DFT results

| Formula | Functional | Atomic volume [A^3/atom] | observed |
|---|---|---|---|
| L21 Rh2CuSn | mBEEF | 14 | volume 14.51 Å³/atom (diffraction) |